Calculated properties

MnCu$_2$SiS$_3$Se (Cm) (keeping the Cu$_2$CdSiS$_3$Se lattice) was studied in PBEsol+SOC, where its largest single-site spin moment (m$_{max}$) equals 4.225 μB and its largest orbital moment magnitude on any atom equals 0.005 μB.
Heusler InAg$_2$Ce was studied in GGA-PBEsol, where its largest single-site spin moment (m$_{max}$) equals 0.472 μB, its density of electronic states g(E) within roughly 0.4 eV on either side of the Fermi level equals 2.338 states/eV per atom and its near-E$_F$ spin polarization equals 51.16 %. In experiments on it, the ordered moment is 0.95 μB (L21 Heusler, for Ce, 2 K, neutron diffraction).
PdMn (P4/mmm) ((001) biaxial strain, ε = +1%) was studied in PBEsol+SOC (remark: not the ground state), where its largest single-site spin moment (m$_{max}$) equals 3.866 μB and its largest orbital moment magnitude on any atom equals 0.029 μB. In the lab, unstrained PdMn (CuAuI type, P4/mmm) shows an ordered moment of 4.4 μB (for Mn, 298 K, neutron diffraction).
Within GAM, β-V$_2$Mn$_2$O$_7$ is found to have a largest single-site spin moment (m$_{max}$) of 4.514 μB. In experiments on V2Mn2O7 (alpha, triclinic, P-1), the ordered moment is 5.19 μB (single crystal, for Mn, 4 K, single-crystal neutron diffraction refinement).
Within HSE, GaCrF$_6$ (R$\bar{3}$) (keeping the CrAlF$_6$ lattice) is found to have a largest single-site spin moment (m$_{max}$) of 2.856 μB.
Within HSE, BiCr$_2$Te$_6$ (P$\bar{3}$1m) (spin-polarized, FM) is found to have a largest single-site spin moment (m$_{max}$) of 3.158 μB.
MnF$_3$ (C2/c) (AFM ↑↓↑↓) was studied in vdW-DF-cx+U (remark: doubtful: it relaxed to a cell whose proportions differ from the given one's by over 8%), where its largest single-site spin moment (m$_{max}$) equals 3.828 μB and its ΔE vs. the calculation with initially parallel spins equals 48.84 meV per Mn atom. When MnF3 (monoclinic, C2/c) is measured, the ordered moment is 4 μB (for Mn, 4.2 K).
FeMgCl$_6$ (R$\bar{3}$) (spin-polarized, FM) was studied in HSE, where its largest single-site spin moment (m$_{max}$) equals 2.286 μB.
Within vdW-DF2, NiPbC$_2$O$_6$ (R$\bar{3}$m) (under 7.5 GPa pressure) is found to have a largest single-site spin moment (m$_{max}$) of 1.636 μB.
VIn$_2$F$_6$ (C2/m) (spins antiparallel between neighbouring (110) planes) was studied in HSE, where its largest single-site spin moment (m$_{max}$) equals 1.026 μB.
MnPbLi$_2$Cl$_6$ (P$\bar{1}$) (up-up-down magnetic order) was studied in HSE06+SOC, where its largest single-site spin moment (m$_{max}$) equals 4.546 μB, its largest orbital moment magnitude on any atom equals 0.002 μB and its ΔE vs. the calculation with initially parallel spins equals -0.233 meV per Mn atom.
H$_4$MnO$_2$Cl$_2$ (C2/m) (+3% strain along [001], no Poisson relaxation) was studied in HSE (remark: not the ground state), where its largest single-site spin moment (m$_{max}$) equals 4.599 μB.
calcite-type NiCO$_3$ (+2% uniaxial deformation along [1$\bar{1}$00]) was studied in SCAN (remark: not the ground state), where its largest single-site spin moment (m$_{max}$) equals 1.719 μB. In experiments on NiCO3 (R-3c), the ordered moment is 1.9 μB (for Ni, at 4.5 K, by neutron diffraction, on a powder).
U$_3$O$_8$ (P$\bar{6}$2m) (relaxed from orthorhombic Amm2) was studied in optB86b-vdW+U, where its largest single-site spin moment (m$_{max}$) equals 0.764 μB.
WMnBaO$_6$ (P312) was studied in WC, where its largest single-site spin moment (m$_{max}$) equals 2.683 μB.
Within HSE06+D3, C$_4$H$_{12}$Br$_4$CuN$_2$ (C2/c) (under 6 GPa pressure) is found to have a largest single-site spin moment (m$_{max}$) of 0.532 μB.
AlCr$_2$ScO$_6$ (R3) was studied in MGGAC, where its largest single-site spin moment (m$_{max}$) equals 2.870 μB.
MnTlBr$_3$ (Pm$\bar{3}$m) (keeping the TlMnCl$_3$ lattice) was studied in HSE, where its largest single-site spin moment (m$_{max}$) equals 4.401 μB.
monoclinic NbFeO$_4$ (P2/c) was studied in LDA+U, where its largest single-site spin moment (m$_{max}$) equals 4.202 μB.
Within HSE, monoclinic BaCaIr<sub>2</sub>O<sub>8</sub> (barium calcium iridium oxide) (C2, no. 5) is found to have a largest single-site spin moment (m$_{max}$) of 0.525 μB.
Within WC, MnNb$_2$Te$_4$ (C2/m) (spiral order, spins rotating in 120° steps) is found to have a largest single-site spin moment (m$_{max}$) of 3.686 μB and a ΔE vs. the calculation with initially parallel spins of -13.66 meV per Mn atom.
Na2Fe2OSe2 (I4/mmm) (spins up-down-up-down) was studied in DFT-LDA, where its largest single-site spin moment (m$_{max}$) equals 2.244 μB. In the lab, Na2Fe2OSe2 (I4/mmm) shows an ordered moment of 3 μB (powder, for Fe, 57Fe Mössbauer hyperfine field extrapolated to 0 K).
MnNaKH$_6$ (I$\bar{4}$m2) was studied in HSE, where its largest single-site spin moment (m$_{max}$) equals 3.231 μB.
Ba2LaRuO6 (P-1) was studied in EV93, where its largest single-site spin moment (m$_{max}$) equals 2.037 μB. In experiments on Ba2LaRuO6 (P-1), the ordered moment is 1.96 μB (powder, for Ru, neutron diffraction).
MnLa$_2$ZnO$_6$ (R$\bar{3}$) was studied in GGA-PBEsol, where its largest single-site spin moment (m$_{max}$) equals 2.670 μB, its spin-orbit-induced magnetic anisotropy energy (positive for an easy axis) equals 0.008 meV atom⁻¹, its magnetocrystalline anisotropy energy per unit volume (positive values favor an easy axis) equals 0.112 MJ/m³ and its μ$_{orb}$ of the most magnetic element equals -0.022 μB.
Within LAK, VCsAs$_2$O$_7$ (C2) is found to have a largest single-site spin moment (m$_{max}$) of 1.859 μB.
Within HSE, MnCa$_2$S$_3$ (C2/m) is found to have a largest single-site spin moment (m$_{max}$) of 4.448 μB.
Within r2SCAN+rVV10, C$_{14}$H$_{24}$CoN$_2$O$_{15}$P$_4$ (C2/c) is found to have a largest single-site spin moment (m$_{max}$) of 2.657 μB.
Within PBEsol+U, MnGa2Se4 (I-4) (spins parallel) is found to have a largest single-site spin moment (m$_{max}$) of 4.347 μB. In the lab, MnGa2Se4 (I-4) shows an ordered moment of 4.8 μB (for Mn, neutron powder diffraction at 4.2 and 3 K).
Within HISS, Gd$_3$SbO$_3$ (C2/m) (under 10 GPa pressure) (remark: not the ground state) is found to have a largest single-site spin moment (m$_{max}$) of 6.915 μB.
Within r2SCAN+D3(BJ), IrCs$_4$S$_4$ (C2/m) (+3% uniaxial deformation along [100]) (remark: not the ground state) is found to have a largest single-site spin moment (m$_{max}$) of 1.371 μB, an E(ε) − E(0) of 1.340 meV atom⁻¹ and a uniaxial tensile stress (negative in compression) of 0.411 GPa.
Within mBJ, RuSn$_2$ZrBa$_4$O$_{12}$ (R$\bar{3}$m) is found to have a largest single-site spin moment (m$_{max}$) of 1.510 μB.